DFT results

When rock-salt ThS is calculated with rev-vdW-DF2, the lattice parameter a is 5.699 angstrom. Measurements on it find a = 5.69 Å (B1).
We ran r²SCAN+D4 on half-Heusler DyNiSb and found that its lattice parameter a is 6.289 angstrom. Experiment gives DyNiSb (F-43m) a = 6.298 Å (MgAgAs type (half-Heusler)).
We ran DFT (LDA) on TmNi₂B₂C (space group I4/mmm, #139) and found that its heat of formation is -0.59 eV/atom.
When Zn₂MoO₄(SeO₃) (space group P2₁, #4) is calculated with BEEF-vdW, the lattice parameter a is 5.204 angstrom, the cell length b is 8.874 angstrom, the lattice parameter c is 7.446 angstrom and the unit cell parameter beta is 97.60 deg.
When tetragonal Mo₂N is calculated with SCAN, the V/N is 11.9 Å^3/atom. In the lab, it shows a volume of 11.76 Å³/atom (diffraction).
We ran r²SCAN+D4 on γ-Si₃N₄ and found that its longitudinal acoustic velocity (vL) is 13.1 km/s, its transverse sound velocity is 8.27 km/s and its Debye temperature θD is 1330 K. Measurements on it find a longitudinal speed of sound of 12.55 km/s (cubic spinel (gamma), ceramic, Brillouin scattering) and a transverse speed of sound of 7.84 km/s (cubic spinel (gamma), ceramic, Brillouin scattering). Measurements on Si3N4 (phase not stated) find a Debye temperature of 1248 K.
We ran DFT-PBEsol on alpha-BaZn₂As₂ and found that its lattice parameter a is 9.880 angstrom, its cell length b is 4.210 angstrom and its lattice parameter c is 10.776 angstrom. As measured, it has a = 10.01, b = 4.246, c = 10.91 Å (diffraction, on the paper's own axes).
When MnIrSn (space group F-43m) (on the r2SCAN structure) is calculated with RPA (remark: from α-Mn and white Sn), the heat of formation is -0.28 eV/atom.
We ran DFT-PBEsol on B20 CoSi (space group P213) and found that its V/N is 10.6 Å^3/atom.
We ran BEEF-vdW on rock-salt YbTe and found that its zone-center TO phonon frequency is 98.2 cm⁻¹. Measurements on it find a zone-centre TO phonon of 98 cm⁻¹ (IR).
When Li₂O (space group Fm3̄m, #225) is calculated with LAK, the bulk modulus is 89 GPa. As measured, it has a bulk modulus of 89 GPa (room temperature or extrapolated to static limit).
We ran RPBE on NiSO₄ (space group Cmcm, #63) and found that its heat of formation is -0.94 eV/atom. Experiment gives NiSO4 (Cmcm) a formation enthalpy of -213 kcal/mol (298 K, dissociation pressure).
When Na2MoO4 (space group Fd-3m) is calculated with DFT-r2SCAN, the heat of formation is -2.24 eV/atom. In the lab, Na2MoO4 (Fd-3m) shows a formation enthalpy of -1468.1 kJ/mol (298 K).
When K2Si2O5 (space group Cc) is calculated with DFT-PBEsol, the lattice parameter a is 16.577 angstrom, the cell length b is 11.244 angstrom, the lattice parameter c is 9.988 angstrom and the unit cell parameter beta is 116.67 deg.
When CdSb (space group Pbca, #61) is calculated with OFR2, the C33 is 75.7 GPa, the C44 is 14.3 GPa and the C66 is 23.3 GPa.
We ran vdW-DF3-opt2 on B1 MgS and found that its V/N is 17.6 Å^3/atom. Measurements on it find a volume of 17.61 Å³/atom (diffraction).
We ran AM05 on PbCrO₄ (space group P2₁/c, #14) and found that its shear modulus (isotropic average) is 16.5 GPa, its orientation-averaged Young's modulus is 42.2 GPa, its isotropic Poisson's ratio is 0.276, its C11 is 85.1 GPa, its C12 is 4.7 GPa and its C13 is 23.7 GPa.
When LaCu2 (space group P6/mmm) is calculated with r²SCAN+rVV10, the lattice parameter a is 4.283 angstrom and the lattice parameter c is 3.831 angstrom. Experimentally, LaCu2 (P6/mmm) has a = 4.345, c = 3.819 Å (diffraction).
We ran DD-r²SCANH on karrooite (MgTi2O5) (space group Cmcm) (on the r2SCAN structure) and found that its calculated band gap Eg is 5.20 eV. Experimentally, it has a band gap of 3.6 eV (298 K).
We ran BEEF-vdW on rock-salt CaO and found that its calculated smallest direct gap is 4.21 eV. Experimentally, it has a smallest direct gap of 6.88 eV (NaCl type, single crystal, 2 K, direct gap at X point).
We ran DFT-PBE on marcasite-type RuSb₂ (space group Pnnm, #58) and found that its longitudinal acoustic velocity (vL) is 5.01 km/s, its transverse sound velocity is 2.98 km/s and its Debye temperature θD is 347 K. In experiments on it, the Debye temperature is 359 K (single crystal, calorimetric, specific heat).
We ran revTPSS on FePS₃ (space group C2/m, #12) (remark: it relaxed far from the starting structure) and found that its heat of formation is -0.27 eV/atom.
When α-Li₃BO₃ is calculated with r²SCAN+D3, the heat of formation is -2.46 eV/atom.
We ran vdW-DF-cx on ScPd (space group Pm3̄m, #221) and found that its heat of formation is -0.91 eV/atom. When it is measured, the formation enthalpy is -179 kJ/mol.
We ran G₀W₀@r²SCAN, plus r²SCAN's shift by spin-orbit coupling on antifluorite Mg₂Ge (at the r2SCAN geometry) and found that its calculated smallest direct gap is 1.86 eV. Experimentally, Mg2Ge (Fm-3m) has a smallest direct gap of 1.64 eV (antifluorite, E0 transition at k = 0, tentative assignment, electroreflectance).
We ran vdW-DF-cx on PdH (space group Fm-3m) and found that its lattice parameter a is 4.084 angstrom. When PdH (Fm-3m) is measured, a = 4.085 Å (diffraction).
When Re2P (space group Pnma) is calculated with PBE0, the C33 is 545 GPa, the C44 is 250 GPa and the C66 is 210 GPa.
When Sr2SnSe5 (space group P21212) is calculated with revPBE, the V/N is 29.2 Å^3/atom. In the lab, it shows a volume of 26.77 Å³/atom (293 K, diffraction).
When LuCd4O(BO3)3 (space group Cm) is calculated with vdW-DF3-opt2, the lattice parameter a is 7.932 angstrom, the cell length b is 15.755 angstrom, the lattice parameter c is 3.447 angstrom and the unit cell parameter beta is 99.48 deg.
When β-Ag₂Te (space group P2₁/c, #14) is calculated with BLYP (remark: it relaxed far from the starting structure), the static dielectric constant ε0 is 3.4.
We ran HSE06+D3 on chalcopyrite AgInS2 (space group I-42d) and found that its lattice parameter a is 5.831 angstrom and its lattice parameter c is 11.169 angstrom. Experimentally, AgInS2 (I-42d) has a = 5.828, c = 11.19 Å (chalcopyrite, L.T., 298 K).
When BaLa₂In₂Se₇ (space group Pbam, #55) (at the r2SCAN+rVV10 geometry) is calculated with PBE0, the calculated smallest direct gap is 2.16 eV.